Formula, Space group, Case, Method, Remark, Result, expt.
LiLu2ZnIn2, P-6m2, -, PET-OMat-S (machine-learned potential), -, isotropic shear modulus μ (Hill approximation) 29.16 GPa; Hill-averaged Young's modulus 74.19 GPa; C11 101.6 GPa; C12 30.84 GPa; C13 37.79 GPa; C33 75.39 GPa, -
Ti₃NbN₄, "I4/mmm, No. 139", -, CHGNet 0.3.0 (machine-learned potential), -, average volume per atom 10.0 Å^3/atom, -
YSc₃GaN₅, "R3m, No. 160", -, PBE, -, Debye temperature (elastic) 648.3 K, -
ordered CdSe₀.₅Te₀.₅, "Pmn2₁, No. 31", "+2.25% shear, axes [001] and [100]", PBEsol, -, strain energy E_s 0.598 meV atom⁻¹; τ 0.269 GPa, -
FePdSi4, R-3m, -2.25% biaxial strain in the (0001) plane, PET-OMAD-S (machine-learned potential), -, strain energy E_s 9.035 meV atom⁻¹; ⟨σ_∥⟩ (tension positive) -5.057 GPa, -
ordered InSe₀.₇₅S₀.₂₅, "P3m1, No. 156", -, LDA, -, average volume per atom 27.4 Å^3/atom, -
MoSi2-type Au2Al, I4/mmm, -, r²SCAN, -, average DOS within approximately ±0.2 eV of the Fermi level 0.223 states/eV per atom; Fermi-surface average of v_F 12.33 10⁵ m/s, -
rhombohedral NiF₃, "R3̄c, No. 167", -, PBEsol, -, largest single-site spin moment (m_max) 0.810 μ_B, -
ErNi4Ag, F-43m, -, r²SCAN, -, average volume per atom 13.7 Å^3/atom, -
ordered LiCd₀.₅Zn₀.₅F₃, "R3, No. 146", -1% (112̄0) biaxial strain, SevenNet-l3i5 (machine-learned potential), -, strain energy E_s 0.651 meV atom⁻¹; ⟨σ_∥⟩ (tension positive) -0.902 GPa, -
HfTa₂NbO₈, "Imm2, No. 44", -, r²SCAN, -, longest center-to-vertex distance in the Ta coordination polyhedron 2.104 angstrom, -
Ca₃Zn₂O₅, "R3̄m, No. 166", -, rigid-ion Morse (force field), -, frequency of the lowest Γ-point optical mode (negative values denote imaginary frequencies) 70.15 cm⁻¹, -
ordered Rb₀.₅Li₀.₅TaO₃, "Fm3̄m, No. 225", pressurized to 2.5 GPa, PBEsol, doubtful, directional harmonic mean hole mass ⟨1/m_h*⟩⁻¹ 1.494 m₀, -
ordered Zr₀.₅Ti₀.₅SSe, "P3m1, No. 156", -4.5% (0001) biaxial strain, MACE-MPA-0+D3(BJ) (machine-learned potential), -, frequency of the lowest Γ-point optical mode (negative values denote imaginary frequencies) 30.56 cm⁻¹, -
γ-CuI, F-43m, -1.5% biaxial strain in the (111) plane, PBE0, -, theoretical E_g (direct) 2.920 eV, unstrained CuI (F-43m): band gap = 3.1 eV (approximate value)
defect chalcopyrite HgIn₂Se₄, -, -0.75% (001) biaxial strain, PET-MAD-S 1.6 (machine-learned potential), -, average volume per atom 29.2 Å^3/atom, unstrained HgIn2Se4 (I-4): volume = 28.00 Å³/atom (diffraction)